Within LDA, an isolated sheet of 4Hb-TaSe2 (P63/mmc) (4 ML) is found to have a density of states within about 0.2 eV of the Fermi energy of 0.627 states/eV per atom.
A (001) slab of monoclinic SnGeO4 (P2/c) (d_slab = 10.1 Å) was studied in r²SCAN, where its ionization energy equals 7.7 eV.
An isolated sheet of trigonal PtAsBr (P3m1) (1 ML) was studied in PBE+D3(BJ) (remark: doubtful), where its ionization energy equals 5.5 eV.
Within PW91, a (001) slab of rock salt ZnO (Fm-3m) (d_slab = 6.4 Å) (remark: doubtful: it includes the strain energy of another functional's geometry) is found to have a surface energy γ of 0.5 J/m².
Experiment gives bulk In2O3 (Ia-3) a band gap of 2.6 eV (298 K, indirect). Within PBE0@PBE, the (010) surface of In2O3 (Pbcn) (11.0 Å film) is found to have a computed bandgap energy of 2.3 eV.
Within GGA-PBE, the (10-10) surface of AuCuSn2 (P-3m1) (11.0 Å film) is found to have a WF of 4.4 eV.
Experiment gives the (001) surface of Ir (Fm-3m) a work function of 5.67 eV (fcc, single crystal, (001) face). Within GGA-PBEsol, the (001) surface of fcc Ir (Fm-3m) (3.8 Å film) is found to have a WF of 5.8 eV.
Within SevenNet-0 (machine-learned potential), the (100) surface of LaSbTe (P4/nmm) (10.9 Å film) is found to have a surface energy γ of 0.6 J/m².
In the lab, Al2O3 (C2/m) shows a volume of 9.37 Å³/atom (diffraction). θ-Al2O3 was studied in GGA-PBE, where its V/N equals 10 A^3/atom.
A sheet of AgNO2 (Imm2) (2 layers) was studied in HSE06@PBE, where its ionization energy equals 7.4 eV.
Within r²SCAN, a (010) slab of orthorhombic W3Mo (Immm) (d_slab = 8.9 Å) is found to have a WF of 4.8 eV.
As measured, InGaO3 (β-Ga2O3 type, C2/m) has a band gap of 3.3 eV (approximate). rhombohedral InGaO3 (R32) was studied in PBEsol+D3(BJ), where its computed bandgap energy equals 1.7 eV.
In4Te3S3 (P1) was studied in r²SCANh, where its computed bandgap energy equals 1.9 eV.
A (001) slab of maslovite (PtBiTe) (d_slab = 10.2 Å) was studied in GGA-PBE, where its density of states within about 0.2 eV of the Fermi energy equals 0.479 states/eV per atom.
When ThS (Fm-3m) is measured, a = 5.682 Å (face-centred cubic) and the density is 9.5 g/cm³. Within r²SCAN, rock salt ThS is found to have a cell length a of 5.724 Å, a density of 9.353 g/cm³, a mean nearest-neighbor separation of 2.862 Å and a shortest interatomic distance of 2.862 Å.
Ba substituting for Th in ThRu₂ (I4₁/amd, #141) (doped with 25% barium and biaxially strained by +1% in the (001) plane) was studied in r²SCAN (remark: doubtful: the average over energy may be far from the value at the Fermi level itself, and can even change the other way), where its density of states within about 0.4 eV of the Fermi energy equals 1.133 states/eV per atom.